RbGe3VO9 (P-6c2, No. 188); PBE+U; net magnetic moment μ: 0.00 μB per atom
SiGe (P3m1); LAK; calculated Eg (direct): 1.317 eV
TiWO4 (P21/c, No. 14); GGA-PBEsol; E_form: -2.50 eV per atom
CrTiCN (P4/mmm, No. 123); revPBE (remark: not the ground state); net magnetic moment μ: 0.60 μB per atom
ordered Sn0.5Si0.5O2 (F-43m, No. 216); GGA-PBE; GH: 21.88 GPa; VRH Young's modulus: 61.36 GPa; c11: 119.1 GPa; c12: 97.31 GPa; c44: 34.75 GPa
Nb2TaCN2 (C2, No. 5); PET-MAD-S 1.6 (machine-learned potential); compression modulus: 266 GPa
NiPdPtFe (Pmmm, No. 47); GGA-PBE; unit cell dimension a: 3.668 Å; b: 3.845 Å; cell length c: 3.871 Å; theoretical density: 12.65 g/cm^3; avg. NN distance rNN: 2.657 Å
CuPt-ordered InGaP2 (R3m), -0.75% biaxial strain in the (0001) plane; GGA-PBE (remark: without LO-TO splitting); highest phonon wavenumber at q = 0 (without LO–TO splitting): 341 cm⁻¹; vs experiment: unstrained InGaP2 (alloy, F-43m): highest zone-centre phonon 372 cm⁻¹ (infrared transmission)
seifertite (silica); SevenNet-0 (machine-learned potential); E_form: -2.58 eV per atom; vs experiment: SiO2 (α-quartz, P3121): formation enthalpy -911 kJ/mol (298 K)
NaBa4Bi3O (I4/mcm), +2% uniaxial strain along [001]; GGA-PBEsol (remark: doubtful: the gap is so narrow that the bands may be inverted); me*: 0.39 m_0
GeSi2O6 (C222, No. 21), -0.5% uniaxial strain along [001]; r2SCAN meta-GGA; unit cell dimension a: 5.129 Å; b: 9.049 Å; cell length c: 5.630 Å; theoretical density: 2.857 g/cm^3; avg. NN distance rNN: 1.622 Å; shortest center-to-vertex distance in the Ge coordination polyhedron: 1.726 Å
SnNiCoO4 (Imma, No. 74); PBE+U; largest atomic spin magnetic moment: 2.700 μ_B
strontium aluminum niobate (P4/mmm, No. 123); optB86b-vdW; calculated Eg (direct): 1.095 eV
CdCuO2 (P3m1); GGA-PBEsol; density of electronic states g(E) within roughly 0.2 eV on either side of the Fermi level: 0.622 states/eV per atom; spin polarisation of the electronic states near the Fermi level: -30.58 %; largest atomic spin magnetic moment: 0.464 μ_B
GaTlPAs (Pmm2, No. 25); GGA-PBEsol; unit cell dimension a: 4.081 Å; b: 4.123 Å; cell length c: 5.884 Å; theoretical density: 6.374 g/cm^3; avg. NN distance rNN: 2.466 Å; shortest center-to-vertex distance in the Ga coordination polyhedron: 2.405 Å
stannane (Cmcm, No. 63); TPSS (remark: doubtful: it includes the strain energy of another functional's geometry); E_form: 0.21 eV per atom